Pd3Ni3GeSi2 (space group Pm) was studied in LDA (remark: doubtful: it includes the strain energy of another functional's geometry), where its E$_{form}$ equals -0.59 eV per atom.
simple cubic bismuth (at 2 gigapascals) was studied in LDA+SOC, where its density of states within about 0.2 eV of the Fermi energy equals 0.578 states/eV per atom and its mean Fermi velocity ⟨v$_F$⟩ equals 12.62 10⁵ m/s.
Within optB86b-vdW, dimanganese arsenide (Mn$_2$As) (space group P$\bar{6}$2m) (same cell size and shape as Mn$_2$P) is found to have a density of states within about 0.2 eV of the Fermi energy of 0.946 states/eV per atom, a spin polarisation in the vicinity of the Fermi level of 50.62 % and a maximum atom-resolved spin moment of 2.542 μ_B. In experiments on unstrained Mn2As (P4/nmm), the ordered moment is 3.7 μB (for Mn, site I, neutron diffraction).
B2S3 (space group R-3c) was studied in rev-vdW-DF2, where its m$_h$* (harmonic average over directions) equals 0.555 m₀.
Within PBE+D3(BJ), TaAlF5 (space group Immm) is found to have an average volume per atom of 13.5 Å³/atom.
TlI-type silver(I) chloride was studied in r2SCAN, where its average volume per atom equals 20.4 Å³/atom. Experimentally, AgCl (Fm-3m) has a volume of 21.33 Å³/atom (diffraction).
indium antimonate (InSbO$_4$) (space group P$\bar{4}$m2) (at 2 gigapascals) was studied in PBE (remark: doubtful), where its density of states within about 0.2 eV of the Fermi energy equals 0.023 states/eV per atom.
ordered InP$_{0.25}$As$_{0.25}$Sb$_{0.5}$ (space group R3m) (biaxially strained by +1% in the (0001) plane) was studied in PBE (remark: doubtful), where its density of states within about 0.2 eV of the Fermi energy equals 0.051 states/eV per atom.
Within PET-MAD-S 1.6 (machine-learned potential), CuGaSeTe (space group P3m1) (remark: without LO-TO splitting) is found to have a highest Γ-point phonon frequency of 277 cm^-1.
Within r2SCAN, ordered GaAs$_{0.6}$Sb$_{0.4}$ (space group R3m) ((11$\bar{2}$0) in-plane biaxial strain of +3.6%, no out-of-plane cell relaxation) is found to have a total energy per atom referenced to zero strain of 29.11 meV per atom and a mean biaxial stress (tension positive) of 4.672 GPa.
Within r²SCAN+rVV10, ZrPtGe$_2$Si$_2$ (space group C2) is found to have an average volume per atom of 16.4 Å³/atom.
ordered AgTa$_{0.5}$Nb$_{0.5}$O$_3$ (space group R3) (biaxially strained by -1.5% in the (0001) plane) was studied in PET-MAD-S 1.6 (machine-learned potential), where its total energy per atom referenced to zero strain equals 4.404 meV per atom and its mean biaxial stress (tension positive) equals -4.119 GPa.